Compound & Symmetry & Case & Functional & Remark & Result & experimental value \\
\hline
FeLiSi2O6 pyroxene & C2/c & - & r2SCAN+rVV10 & not the ground state & theoretical maximum bandgap in the neighbourhood of the Fermi energy 1.941 eV; theoretical electronic gap between occupied and empty levels 1.941 eV & - \\
ReRb2Br6 & Fm-3m & V_Re^{0} center, 36-atom host supercell & DFT-PBEsol & not the ground state & theoretical maximum bandgap in the neighbourhood of the Fermi energy 0.220 eV; theoretical electronic gap between occupied and empty levels 0.000 eV & - \\
Ta2Zn3O8 & C2/c & Au_Zn center (site 2 of 2), 1-in-6 replacement & hybrid DFT (HSE06) & - & theoretical maximum bandgap in the neighbourhood of the Fermi energy 1.838 eV; theoretical electronic gap between occupied and empty levels 1.838 eV; total spin magnetic moment of the cell 1 μ_B; largest local magnetic moment (spin contribution) 0.497 μ_B & undoped Ta2Zn3O8 (C2/c): band gap = 4.5 eV (powder, UV-Vis diffuse reflectance) \\
SbTeBr & P3m1 & S_Te center, 1-in-9 replacement & r2SCAN+rVV10 & - & theoretical maximum bandgap in the neighbourhood of the Fermi energy 1.003 eV; theoretical electronic gap between occupied and empty levels 1.003 eV & - \\